DFT results

crystal & space group & system & theory & remark & result & measured \\
\hline
ordered InP$_{0.25}$As$_{0.25}$Sb$_{0.5}$ & No. 156 & Bi on the As site (Bi$_{As}$), 1/4 substitution & r2SCAN0 & - & calculated widest DOS gap near the Fermi level E$_F$ 0.687 eV; calculated occupied-unoccupied gap 0.687 eV & - \\
Mg2SiO4 & Fddd & Ga substituting for Si, 1 in 4 & DFT-HSE06 & - & calculated widest DOS gap near the Fermi level E$_F$ 5.042 eV; calculated occupied-unoccupied gap 0.049 eV; total magnetization of the cell 1 μB; largest on-site spin moment 0.165 μB & undoped Mg2SiO4 (forsterite, Pnma): band gap = 7.8 eV \\
Y$_3$RuI$_3$ & No. 11 & - & B3LYP & doubtful & calculated widest DOS gap near the Fermi level E$_F$ 0.651 eV; calculated occupied-unoccupied gap 0.651 eV & - \\
SrRuIrO$_6$ & No. 149 & neutral H at an interstitial site (H$_{i}$), simulation box of 27 atoms & r2SCAN+D3(BJ) & doubtful & calculated widest DOS gap near the Fermi level E$_F$ 0.248 eV; calculated occupied-unoccupied gap 0.248 eV & - \\
Sn$_2$BiTaO$_6$ & No. 146 & Sb on the Sn site (Sb$_{Sn}$) (site 2 of 2), 1/8 substitution & DFT-HSE06 & - & calculated widest DOS gap near the Fermi level E$_F$ 2.660 eV; calculated occupied-unoccupied gap 0.000 eV & - \\
SiO2 & P1 & Mg substituting for Si (site 2 of 4), 1 in 8 & DD-RSH-CAM & doubtful & calculated widest DOS gap near the Fermi level E$_F$ 6.034 eV & undoped SiO2 (phase not stated): band gap = 8.8 eV (approximate value) \\
BaMg2S3 & Immm & Te substituting for S (6-fold site), 1 in 27 & DFT-HSE06 & - & calculated widest DOS gap near the Fermi level E$_F$ 2.751 eV; calculated occupied-unoccupied gap 2.751 eV & - \\
SnGe$_5$ & No. 1 & Si on the Sn site (Si$_{Sn}$) (site 2 of 2), 1/6 substitution & CAM-B3LYP & - & calculated widest DOS gap near the Fermi level E$_F$ 2.429 eV; calculated occupied-unoccupied gap 2.429 eV & - \\
BaAu$_2$SiSe$_4$ & No. 23 & neutral Si on the Au site (Si$_{Au}$), simulation box of 32 atoms & DFT-HSE06 & doubtful & calculated widest DOS gap near the Fermi level E$_F$ 0.699 eV & - \\
NaO & No. 194 & S on the O site (S$_{O}$), 1/16 substitution & r2SCAN+D3(BJ) & - & calculated widest DOS gap near the Fermi level E$_F$ 2.227 eV; calculated occupied-unoccupied gap 2.227 eV & - \\
CaAsSe3 & P1 & I substituting for Se (site 4 of 6), 1 in 18 & DFT-HSE06 & doubtful: the cell, or its vacuum, may be too small for this result & calculated widest DOS gap near the Fermi level E$_F$ 0.415 eV & - \\
Cu2ZnSnS4 & Pmn21 & Cl substituting for S (site 3 of 3), 1 in 16 & B3LYP & doubtful & calculated widest DOS gap near the Fermi level E$_F$ 0.932 eV & - \\
MgTiTa$_2$O$_8$ & No. 5 & neutral missing O atom (v$_{O}$) (next to 2 Ta and 1 Ti), simulation box of 48 atoms & WC & - & calculated widest DOS gap near the Fermi level E$_F$ 2.207 eV; calculated occupied-unoccupied gap 0.559 eV & - \\
ordered Hf$_{0.5}$Zr$_{0.5}$S$_{0.5}$Se$_{1.5}$ & No. 156 & Sb on the S site (Sb$_{S}$) (next to 3 Zr), 1/6 substitution & HSE06+D3(BJ) & doubtful & calculated widest DOS gap near the Fermi level E$_F$ 0.421 eV & - \\
MgAuF5 & P-1 & - & HISS & doubtful & calculated widest DOS gap near the Fermi level E$_F$ 5.569 eV & - \\
Cd$_4$Zn$_3$S$_4$Se$_3$ & No. 160 & - & B3PW91 & - & calculated widest DOS gap near the Fermi level E$_F$ 2.078 eV; calculated occupied-unoccupied gap 2.078 eV & - \\
K$_3$B$_6$O$_{10}$Br & No. 160 & Sr on the K site (Sr$_{K}$), 1/6 substitution & DFT-HSE06 & - & calculated widest DOS gap near the Fermi level E$_F$ 4.482 eV; calculated occupied-unoccupied gap 1.877 eV; total magnetization of the cell 1 μB; largest on-site spin moment 0.111 μB & - \\
Ba$_3$Se$_2$Po & No. 164 & neutral H at an interstitial site (H$_{i}$), simulation box of 24 atoms & r2SCAN+D4 & - & calculated widest DOS gap near the Fermi level E$_F$ 0.221 eV; calculated occupied-unoccupied gap 0.127 eV & - \\
ordered MoS$_{0.5}$SeTe$_{0.5}$ & - & Br on the S site (Br$_{S}$) in a sheet, Br doping level: 25% & r2SCAN+D3(BJ)-ATM & - & calculated widest DOS gap near the Fermi level E$_F$ 1.010 eV; calculated occupied-unoccupied gap 0.149 eV & - \\
ordered In$_{0.125}$Ga$_{0.875}$P$_{0.625}$As$_{0.375}$ & No. 8 & Ge on the Ga site (Ge$_{Ga}$) (site 6 of 7), Ge doping level: 14.3% & DFT-HSE06 & - & calculated widest DOS gap near the Fermi level E$_F$ 0.402 eV; calculated occupied-unoccupied gap 0.000 eV & - \\
cubic BaZrO3 & Pm-3m & - & DFT-r2SCAN & - & calculated widest DOS gap near the Fermi level E$_F$ 3.726 eV; calculated occupied-unoccupied gap 3.726 eV & band gap = 5.3 eV (cubic perovskite) \\
LaGaSe$_2$ & No. 26 & neutral Ga on the La site (Ga$_{La}$), simulation box of 32 atoms & vdW-DF-cx & - & calculated widest DOS gap near the Fermi level E$_F$ 0.619 eV; calculated occupied-unoccupied gap 0.000 eV & - \\
ordered In$_{0.125}$Al$_{0.875}$P$_{0.25}$As$_{0.75}$ & No. 160 & neutral missing Al atom (v$_{Al}$) (site 1 of 7), simulation box of 48 atoms & DFT-HSE06 & - & calculated widest DOS gap near the Fermi level E$_F$ 1.018 eV; calculated occupied-unoccupied gap 0.000 eV & - \\
InAlP2 & Cm & - & evGW@r2SCAN & - & calculated widest DOS gap near the Fermi level E$_F$ 2.260 eV; calculated occupied-unoccupied gap 2.260 eV & In0.5Al0.5P (zincblende random alloy, F-43m): smallest direct gap = 2.6 eV (film, low-temperature optical absorption) \\